Calculated properties

formula	symmetry	method	remark	result	observed
orthorhombic PtSiS	Pca2_1, #29	r2SCAN	-	volume 16.3 Å³/atom	-
rhombohedral bismuth sulphide	R-3m, #166	r2SCAN+D4	without LO-TO splitting	highest zone-center phonon frequency 268 cm-1	-
tetragonal cesium scandium hydride CsScH4	P4/mmm, #123	r2SCAN+rVV10	-	net magnetic moment 0.00 μB/atom	-
tetragonal intermetallic CuIn2	P4/mmm, #123	r2SCAN	-	formation energy -0.02 eV/atom	-
KPb	R-3m	r2SCAN+rVV10	-	volume 38.2 Å³/atom	KPb (I41/acd): volume 39.21 Å³/atom (diffraction)
Be2AlB2	I4/mmm	r2SCAN	-	net magnetic moment 0.00 μB/atom	-
delafossite copper scandium oxide	R-3m, #166	a symmetry test for piezoelectricity	-	size of the longitudinal piezoelectric coefficient d along c 0.0 pC/N; largest coupling of a longitudinal thickness vibration 0.0 %; largest longitudinal piezoelectric strain coefficient 0.0 pC/N; largest longitudinal piezoelectric stress coefficient 0.00 C/m²; largest transverse coefficient e31,f of a clamped film 0.00 C/m²; largest longitudinal piezoelectric voltage coefficient 0 mV m/N	-
hexagonal radium strontium chloride Ra2SrCl6	P-6, #174	r2SCAN	-	electronic permittivity 3.07	-